Computed values

## CoNi (P4/mmm), -0.75% biaxial strain in the (001) plane
PBEsol results
strain normal to the (001) plane: 0.882 %

## NaYS2 (R-3m)
HSE06 results
calculated band gap: 3.3 eV
measured: NaYS2 (R-3m): optical gap 4.01 eV (at room temperature, from photoluminescence excitation spectra, on an Eu-doped single crystal)

## HgZnNCl (P3m1), on the lattice of CdZnNCl
PBE+D3(BJ) results
mean distance to the nearest neighbour: 2.118 Å
mean distance from the Hg site to its 3 nearest neighbours: 2.197 Å

## rhombohedral ordered In₀.₂Ga₀.₈N (R3m, #160)
optB88-vdW results
hole mass (harmonic mean over directions): 0.385 m_e